First-principles data

According to r²SCAN, trigonal BaBi2O (P-3m1) has a formation energy of -1.3 eV per atom.

According to r²SCAN, Au2In4Bi (R-3m) has a formation energy of -0.2 eV per atom.

According to GW (G0W0 from HSE06), monoclinic ordered FeSe1.5S0.5 (Pm) (start: HSE06) has a calculated band gap of 1.3 eV.

At the r2SCAN+U, of the electrons alone, at long wavelengths level, monoclinic GaVO4 (C2/m) shows a birefringence of 0.345 and a refractive index of 2.254.

At the r²SCAN level, monoclinic Fe5TiO9 (Cc) shows a largest atomic moment of 3.77 μB, a magnetisation of 0.00 T and a lead of parallel spins over the best other order of -235 meV per magnetic atom.

At the r2SCAN+rVV10 level, tetragonal NaAsN2 (I-42d) shows a volume of 12 Å³ per atom.

At the r²SCAN level, monoclinic Ga4Ge3O12 (C2/m) shows a shear modulus of 95 GPa and a Young's modulus of 246 GPa.

According to r²SCAN, the (11-20) surface of Al2TeO6 (P-31m) has an ionization energy of 8.0 eV.

According to r²SCAN, Pd5CuZn3 (I4mm) has a volume of 14 Å³ per atom.

At the HSE level, Cu4TiSe4 (P-43m) shows a calculated band gap of 2.2 eV. In experiments on it, the smallest direct gap is 1.35 eV (cubic, Cu-disordered, powder, UV-Vis spectrophotometry).

At the r2SCAN+rVV10 level, tetragonal RbNaIn2Te4 (P4/mcc) shows a formation energy of -0.8 eV per atom.

According to r2SCAN+rVV10, cubic BiTe (Fm-3m) has a formation energy of -0.1 eV per atom. When BiTe (P-3m1) is measured, the formation enthalpy is -34 kJ/mol, or -0.1762 eV/atom (298 K, EMF of concentration cells).

According to r²SCAN, Nb5PS4 (P-6m2) has a formation energy of -1.1 eV per atom.

At the PBE0 level, SrAcGaTiO6 (R3) (no spin) shows a formation energy of -3.1 eV per atom.

At the r2SCAN with the gap of HSE06, with independent particles level, monoclinic AgZnGeTe3 (P2_1/c) shows a highest principal refractive index at 1550 nm of 3.19.

According to r2SCAN+DMFT at 600 K with no U on the anions, triclinic VWO4 (P-1) (double counting: following, bands: r2scan, kelvin: 600, wavelength: 633) has a solar absorptance of a 200 nm film by DMFT of 73 %.

At the r²SCAN level, tetragonal TaCoNiB2 (I-4m2) shows a shear modulus of 202 GPa and a Young's modulus of 498 GPa.

According to Boltzmann equation in r2SCAN, ReGaSi (P4/nmm) (temperature: 300) has a mean lattice thermal conductivity in r2SCAN at 300 K of 15.0 W/(m K), a lattice thermal conductivity in its worst direction at 300 K by the Boltzmann equation in r2SCAN of 10.89 W/(m K), a ratio of the best direction's lattice thermal conductivity to the worst's at 300 K by the Boltzmann equation in r2SCAN of 1.57, a mean width of the phonons, as a share of their frequency, at 300 K by the Boltzmann equation in r2SCAN of 0.67 % and a share of the lattice thermal conductivity that is tunnelling between modes at 300 K by the Boltzmann equation in r2SCAN of 0.91 %.

According to r²SCAN, the orthorhombic Nb3CuB3(010) surface (Cmcm) has a work function of 3.8 eV.

At the r²SCAN level, monoclinic ScZr2C3 (C2/m) shows a volume of 14 Å³ per atom.

At the r²SCAN level, trigonal Mg14Ti7O12N9 (P-3m1) shows a width of the clear window above the lowest plasmon of 0.00 eV, a width of the hyperbolic range of photon energy of 0.34 eV, a chroma C* of 5, a lightness L* of 38, a redness a* of 2 and a yellowness b* of -4.

According to r²SCAN, orthorhombic TiMo3N4 (Fmm2) has a formation energy of -0.9 eV per atom.

At the r²SCAN level, the (331) surface of TiOsIrAl (F-43m) (remark: may be polar) shows a surface energy of 3.3 J/m².

At the r²SCAN level, monoclinic Al3Ti4Ta2NbO20 (C2/m) shows a density of 4.90 g/cm³, an energy above competing phases of 16 meV/atom and a cohesive energy of 6.84 eV/atom.

According to r2SCAN+rVV10, orthorhombic Sr2PaP3 (Immm) has a magnetic moment of 0.0 μB per atom.

At the r²SCAN level, the trigonal Ca9In3O2(20-21) surface (P-3m1) shows a work function of 3.0 eV.

According to r2SCAN with the gap of HSE06, with independent particles, rhombohedral Ba4MgTiNb2O12 (R-3m) has a film's extinction coefficient k at 193 nm of 1.32 and a film's refractive index n at 193 nm of 2.15.

According to r²SCAN, the tetragonal Mo2TcSi(110) surface (P4_2/mmc) has a work function of 4.5 eV.

According to HSE06 with spin-orbit coupling, β-Ga2O3 has a spin splitting at the conduction edge in HSE06 of 0.000 meV, a band gap with spin-orbit coupling in HSE06 of 4.34 eV, a spin splitting at the valence edge in HSE06 of 0.000 meV, a linear coefficient of the valence edge's spin splitting in HSE06 of 0.00 eV Å, a linear coefficient of the conduction edge's spin splitting in HSE06 of 0.00 eV Å and an excess of the least direct gap over the band gap with spin-orbit coupling in HSE06 of 0.02 eV. Experiment gives it a band gap of 4.85 eV (β).

At the phonons alone in PBEsol, with the spins held in order, at 300 K level, GdFePd6 (Fm-3m) shows a phonon-limited resistivity at 300 K of 12.10 μΩ cm and a phonon-limited mean free path of electrons at 300 K of 21.0 nm.

At the Boltzmann equation in the hybrid HSE06 level, tetragonal LaSeS (P4bm) shows a share of the lattice thermal conductivity that is tunnelling between modes at 300 K by the Boltzmann equation in HSE06 of 14.19 % and a mean width of the phonons, as a share of their frequency, at 300 K by the Boltzmann equation in HSE06 of 2.18 %.

According to HSE, LiZn4InN4 (C2) has a formation energy of 0.1 eV per atom.